DFT results

Calculations on BaCa3Ni6Cu2 (R3m) with HSE06 yield a calculated band-gap energy of 0.00 eV. With PBEsol, we obtain for monoclinic Ir$_4$Fe (C2/m, no. 12) (at 8 GPa) a DOS within ~0.4 eV of E$_F$ of 0.993 states/eV per atom and a maximum local spin moment of 2.104 μB. Calculations on rhombohedral Ni$_2$CrTaO$_6$ (R3, no. 146) with r2SCAN (remark: doubtful) yield a harmonic mean of the directional hole effective masses of 5.157 m₀. Calculations on triclinic C$_{12}$H$_{12}$N$_2$Te$_2$ (P$\bar{1}$, no. 2) (at 1.5 GPa) with r2SCAN+D3(BJ)-ATM yield a volume of 10.3 Å³ per atom. Experiment gives C12H12N2Te2 (P-1) at ambient pressure a volume of 11.63 Å³/atom (93 K, diffraction). Calculations on Mo2P (I4/mcm) with PBEsol yield a calculated band-gap energy of 0.00 eV. With PBEsol+D3, we obtain for In2Se3S2 (Cm) a calculated E$_g$^dir of 1.556 eV. Calculations on MgZnGa4O8 (Amm2) (on the lattice of MgZnAl4O8) with PBEsol yield a median of the optical transition energies of 10.28 eV. Calculations on orthorhombic Hf$_2$TaSi$_2$Ge (Cmmm, no. 65) with HLE17 yield a calculated band-gap energy of 0.00 eV. Calculations on orthorhombic CTe$_2$ (carbon ditelluride) (Pnma, no. 62) with HSE06+D3(BJ) yield a calculated E$_g$^dir of 1.530 eV and a harmonic mean of the directional hole effective masses of 0.588 m₀. With mBEEF, we obtain for monoclinic C$_4$H$_6$N$_2$Se$_3$ (P2$_1$/c, no. 14) a calculated E$_g$^dir of 2.712 eV. Calculations on orthorhombic Mn$_3$Al$_5$ (Cmmm, no. 65) (+0.75% biaxial strain in the (001) plane) with r2SCAN yield a DOS within ~0.4 eV of E$_F$ of 0.373 states/eV per atom and a maximum local spin moment of 3.021 μB. Calculations on tetragonal SrCuSeF (P4/nmm, no. 129) with HSE06 yield a calculated band-gap energy of 2.66 eV. As measured, SrCuSeF (P4/nmm) has a band gap of 2.8 eV (film, UV-vis-NIR optical transmission). With PET-OMat-S (machine-learned potential), we obtain for monoclinic RbTlIn$_2$Cl$_4$ (P2/m, no. 10) a VRH shear modulus G of 6.53 GPa, an aggregate Young's modulus Y (VRH) of 17.37 GPa, a Poisson's ratio (Voigt–Reuss–Hill average) of 0.330, a polycrystalline P-wave velocity of 2.561 km/s, a polycrystalline shear wave velocity of 1.290 km/s and a Debye characteristic temperature from elastic data of 131.7 K. With PET-OMat-S (machine-learned potential), we obtain for rhombohedral Cd$_2$Zn$_2$STe$_3$ (R3m, no. 160) a VRH shear modulus G of 15.16 GPa, an aggregate Young's modulus Y (VRH) of 40.38 GPa, a c$_{11}$ of 58.22 GPa, a c$_{12}$ of 30.62 GPa, a c$_{13}$ of 26.20 GPa and a c$_{33}$ of 81.07 GPa. Calculations on Ti2MnIr2PdAl2 (P-4m2) (+1.6% biaxial strain in the (001) plane) with PBEsol yield a volume of 13.9 Å³ per atom. With r2SCAN, we obtain for ZrVW (Imma) a volume of 17.5 Å³ per atom.